Computed values

When NiAs-type chromium antimonide is calculated with PBE, the electronic DOS in a window of about ±0.2 eV centered on the Fermi energy is 0.553 states/eV per atom, the average electron speed at the Fermi level is 4.672 10⁵ m/s, the spin polarization P close to the Fermi level is 33.98 % and the largest single-site spin moment (m_max) is 2.856 μB. In experiments on CrSb (P63/mmc), the ordered moment is 2.8 μB (NiAs type, for Cr, neutron diffraction).
We ran rVV10 on a sheet of HfSTe (space group P3m1) (2 layers) and found that its electronic DOS in a window of about ±0.2 eV centered on the Fermi energy is 0.223 states/eV per atom.
We ran PBEsol on VAu4 (space group I4/m) and found that its electronic DOS in a window of about ±0.2 eV centered on the Fermi energy is 0.867 states/eV per atom, its spin polarization P close to the Fermi level is 72.00 % and its largest single-site spin moment (m_max) is 1.683 μB. In experiments on VAu4 (I4/m), the ordered moment is 1 μB (for V, pulsed-field magnetization).
We ran r2SCAN on the (110) surface of AgY (space group Pm-3m) (15.2 Å film) and found that its electronic DOS in a window of about ±0.2 eV centered on the Fermi energy is 0.782 states/eV per atom.
We ran r2SCAN on the (11-20) facet of ordered Ta₀.₅Nb₀.₅C (space group R-3m, no. 166) (d_slab = 4.7 Å) and found that its electronic DOS in a window of about ±0.2 eV centered on the Fermi energy is 0.514 states/eV per atom.
We ran PBEsol on the (010) facet of strontium scandium tin silicide (SrScSn₂Si₂) (space group Amm2, no. 38) (d_slab = 8.5 Å) and found that its electronic DOS in a window of about ±0.2 eV centered on the Fermi energy is 0.471 states/eV per atom.
We ran PBEsol on the (001) facet of titanium niobium nitride (Ti₂NbN₃) (space group Immm, no. 71) (d_slab = 18.2 Å) and found that its electronic DOS in a window of about ±0.2 eV centered on the Fermi energy is 0.429 states/eV per atom.
When a (100) film of titanium monosilicide (TiSi) (approx. thickness 11 Å, Ta instead of the outermost Ti) is calculated with LDA+SOC (remark: doubtful), the electronic DOS in a window of about ±0.2 eV centered on the Fermi energy is 0.639 states/eV per atom.
We ran PBEsol on the (110) facet of B2 MnV (d_slab = 8.1 Å) (remark: doubtful) and found that its electronic DOS in a window of about ±0.2 eV centered on the Fermi energy is 1.129 states/eV per atom.
When a (11-20) film of calcium disilicide (CaSi₂) (~8 Å thick) is calculated with r2SCAN, the electronic DOS in a window of about ±0.2 eV centered on the Fermi energy is 0.314 states/eV per atom.
We ran PBEsol on barium copper arsenide (BaCu₂As₂) (space group I4/mmm, no. 139) and found that its electronic DOS in a window of about ±0.2 eV centered on the Fermi energy is 0.458 states/eV per atom.
We ran LDA on anti-CdI2-type dititanium oxide and found that its electronic DOS in a window of about ±0.2 eV centered on the Fermi energy is 0.374 states/eV per atom and its average electron speed at the Fermi level is 3.670 10⁵ m/s.
We ran LDA on the (11-20) facet of magnesium titanium boride (MgTiB₄) (space group P6/mmm, no. 191) (d_slab = 4.5 Å) and found that its electronic DOS in a window of about ±0.2 eV centered on the Fermi energy is 0.510 states/eV per atom.
We ran PBE on the (100) facet of rutile tungsten dioxide (space group P4₂/mnm, no. 136) (d_slab = 10.0 Å) and found that its electronic DOS in a window of about ±0.2 eV centered on the Fermi energy is 0.350 states/eV per atom.
We ran PBE on the (010) facet of gold indium antimonide (Au₃In₂Sb) (space group C2/m, no. 12) (d_slab = 7.9 Å) (remark: doubtful) and found that its electronic DOS in a window of about ±0.2 eV centered on the Fermi energy is 0.438 states/eV per atom.
We ran r2SCAN on the (001) facet of rock-salt zirconium carbide (d_slab = 7.0 Å) and found that its electronic DOS in a window of about ±0.2 eV centered on the Fermi energy is 0.161 states/eV per atom.
When a (0001) film of intermetallic Al₃Ni₂ (approx. thickness 10 Å, Pt instead of the outermost Al) is calculated with PBEsol, the electronic DOS in a window of about ±0.2 eV centered on the Fermi energy is 0.524 states/eV per atom.
When the (010) facet of intermetallic NbW (space group Cmmm, no. 65) (d_slab = 11.2 Å) is calculated with LDA, the electronic DOS in a window of about ±0.2 eV centered on the Fermi energy is 0.808 states/eV per atom.
When intermetallic Au₃In (space group Pmmn, no. 59) is calculated with PBE, the electronic DOS in a window of about ±0.2 eV centered on the Fermi energy is 0.299 states/eV per atom.
We ran PBE on CSi₆Sn (space group R3m, no. 160) (remark: doubtful) and found that its electronic DOS in a window of about ±0.2 eV centered on the Fermi energy is 0.089 states/eV per atom.
When the (010) facet of intermetallic PdAuSn₈ (space group C222, no. 21) (d_slab = 17.4 Å) is calculated with PBE (remark: doubtful), the electronic DOS in a window of about ±0.2 eV centered on the Fermi energy is 0.440 states/eV per atom.
When a (110) film of RuNiAl2 (about 10 Å thick, with Co for the outermost Al) is calculated with r2SCAN, the electronic DOS in a window of about ±0.2 eV centered on the Fermi energy is 0.588 states/eV per atom, the spin polarization P close to the Fermi level is -44.54 % and the largest single-site spin moment (m_max) is 2.174 μB.
When the (10-10) facet of hafnium zirconium nitride (HfZr₂N₃) (space group P-3m1, no. 164) (d_slab = 11.1 Å) is calculated with optB86b-vdW, the electronic DOS in a window of about ±0.2 eV centered on the Fermi energy is 0.394 states/eV per atom.
When W3Ge2Si4 (space group C2/m) is calculated with r2SCAN+SOC (remark: doubtful), the electronic DOS in a window of about ±0.2 eV centered on the Fermi energy is 0.094 states/eV per atom.
When the (010) facet of CSiTi₂ (space group Pmc2₁, no. 26) (d_slab = 14.1 Å) is calculated with RPBE, the electronic DOS in a window of about ±0.2 eV centered on the Fermi energy is 0.510 states/eV per atom.
When the (11-20) facet of copper zinc selenide (CuZnSe₂) (space group R3m, no. 160) (d_slab = 7.9 Å) is calculated with r2SCAN+D3(BJ), the electronic DOS in a window of about ±0.2 eV centered on the Fermi energy is 0.571 states/eV per atom.
When intermetallic RhAuPb₄ (space group I422, no. 97) is calculated with PBE, the electronic DOS in a window of about ±0.2 eV centered on the Fermi energy is 0.508 states/eV per atom.
We ran LDA on iron selenide (FeSe) (space group P4/nmm, no. 129) (remark: doubtful) and found that its electronic DOS in a window of about ±0.2 eV centered on the Fermi energy is 0.753 states/eV per atom and its average electron speed at the Fermi level is 2.553 10⁵ m/s.
We ran r2SCAN on hexagonal close-packed iridium and found that its electronic DOS in a window of about ±0.2 eV centered on the Fermi energy is 1.156 states/eV per atom.
We ran PBE+rVV10L on the (010) facet of platinum nickel germanide (PtNiGe₂) (space group P2₁/m, no. 11) (d_slab = 5.4 Å) and found that its electronic DOS in a window of about ±0.2 eV centered on the Fermi energy is 0.519 states/eV per atom.
When the (10-10) surface of TiNbC2 (space group R-3m) (3.6 Å film) is calculated with PBE, the electronic DOS in a window of about ±0.2 eV centered on the Fermi energy is 0.389 states/eV per atom.
We ran PBEsol on the (001) facet of intermetallic Co₃Al₄ (space group C2/m, no. 12) (d_slab = 9.0 Å) and found that its electronic DOS in a window of about ±0.2 eV centered on the Fermi energy is 1.047 states/eV per atom.